Computed values

Zr2N2O in P21/m, neutral Zr vacancy (4-fold site), 40-atom cell, from the pure elements by GGA-PBE (remark: doubtful) => formation energy E_f 10.69 eV
CdHgSeTe in Pmm2, neutral Te-on-Hg antisite, 32-atom cell, from the pure elements by SevenNet-l3i5 (machine-learned potential) => formation energy E_f 0.92 eV
zinc blende GaSb in F-43m, neutral vacant Ga site (VGa), supercell of 32 atoms, under antimony-rich conditions by GGA-PBE (remark: doubtful) => formation energy E_f 1.26 eV
Sn2Si5Ge7 in Imm2, neutral Si-on-Sn antisite, 28-atom cell, from the pure elements by r²SCAN (remark: doubtful: it includes the strain energy of another functional's geometry) => formation energy E_f -0.15 eV
tetragonal SiS2 in I-42d, neutral Si vacancy, 24-atom cell, Si-rich by PET-OMat-S (machine-learned potential) => formation energy E_f 4.75 eV
Ga3As2Sb in Cm, neutral Sb-on-As antisite (site 1 of 4), 36-atom cell, from the pure elements by GGA-PBEsol => formation energy E_f 0.44 eV
In3P2As in P3m1, neutral In vacancy (site 4 of 6), 36-atom cell, from the pure elements by LDA (remark: doubtful) => formation energy E_f 3.89 eV
NbO2, neutral Nb vacancy in a sheet, under +1% of biaxial strain in its plane, 36-atom cell, Nb-rich by GGA-PBE => formation energy E_f 1.62 eV
LiCl in Immm, neutral interstitial Li (Li_i), in-plane strain: +1.6% biaxial, plane: (110), cell size: 32 atoms, μ_Cl at the Cl-rich limit by TPSS (remark: doubtful: it includes the strain energy of another functional's geometry) => formation energy E_f 6.55 eV
Cd2SnO4 in Pbam, neutral Sn-on-Cd antisite, 28-atom cell, from the pure elements by r²SCAN (remark: doubtful: it includes the strain energy of another functional's geometry) => formation energy E_f 0.84 eV
SrPd2As2 in I4/mmm, neutral vacant As site (VAs), 25-atom cell, chemical potentials of the pure elements by SevenNet-0 (machine-learned potential) => formation energy E_f 1.02 eV
Hg2Zn2S3Se in P3m1, neutral vacant S site (VS) (next to 1 Hg and 3 Zn), 32-atom cell, chemical potentials of the pure elements by optB88-vdW => formation energy E_f 2.01 eV
HfTi3O8 in C222, neutral interstitial Ti (Ti_i), 36-atom cell, chemical potentials of the pure elements by optB88-vdW (remark: doubtful: it includes the strain energy of another functional's geometry) => formation energy E_f -0.63 eV
YSc2InN4 in I-4m2, neutral vacant N site (VN) (next to 2 In, 3 Sc and 1 Y), referenced to the elemental phases, 40 atoms per supercell, biaxial ε∥ = -0.75% in (001) by r²SCAN => formation energy E_f 2.58 eV
CrSBr in Pmmn, neutral Cr vacancy, 36-atom cell, from the pure elements by PET-OMat-S (machine-learned potential) (remark: doubtful: it includes the strain energy of another functional's geometry) => formation energy E_f 3.34 eV
Al3PAs2 in Imm2, neutral vacant Al site (VAl) (next to 2 As and 2 P), 30-atom cell, chemical potentials of the pure elements by MACE-MPA-0 (machine-learned potential) => formation energy E_f 3.71 eV
Mg2Sn2As3 in R3m, neutral Mg antisite on the Sn site (MgSn) (6-fold site), 28-atom cell, chemical potentials of the pure elements by PW91 (remark: doubtful: it includes the strain energy of another functional's geometry) => formation energy E_f -0.97 eV
CuPt-ordered Ga2PAs in R3m, neutral Ga-on-As antisite, 28-atom cell, from the pure elements by GGA-PBEsol => formation energy E_f 2.15 eV
Mg2Zn5O7 in R3m, neutral Zn vacancy (site 3 of 5), 42-atom cell, from the pure elements by r2SCAN+D4 (remark: doubtful: it includes the strain energy of another functional's geometry) => formation energy E_f 6.20 eV
Mo3ReS8 in Pmm2, neutral Re-on-Mo antisite (site 1 of 3), 24-atom cell, from the pure elements by GGA-PBE (remark: doubtful: it includes the strain energy of another functional's geometry) => formation energy E_f 1.51 eV
K2NaCl3 in P-3m1, neutral vacant Cl site (VCl) (next to 3 K and 3 Na), -1.2% biaxial strain in the (0001) plane (cubic {111}), 24-atom supercell, referenced to the pure elements by GGA-PBE => formation energy E_f 4.43 eV
BN in P-6m2, neutral interstitial N (N_i), supercell of 48 atoms, under boron-rich conditions by GGA-PBE (remark: doubtful: it includes the strain energy of another functional's geometry) => formation energy E_f 7.68 eV
IrPtO4 in P-3m1, neutral vacant O site (VO) (next to 3 Ir), 24-atom cell, chemical potentials of the pure elements by PBE+D3(BJ) => formation energy E_f 2.56 eV
Cu in Fm-3m, neutral Cu vacancy, 27-atom cell, from the pure elements by GFN1-xTB (tight binding) => formation energy E_f 0.28 eV; vs experimental value: Cu (Fm-3m): vacancy formation energy = 1.26 eV (by positron annihilation)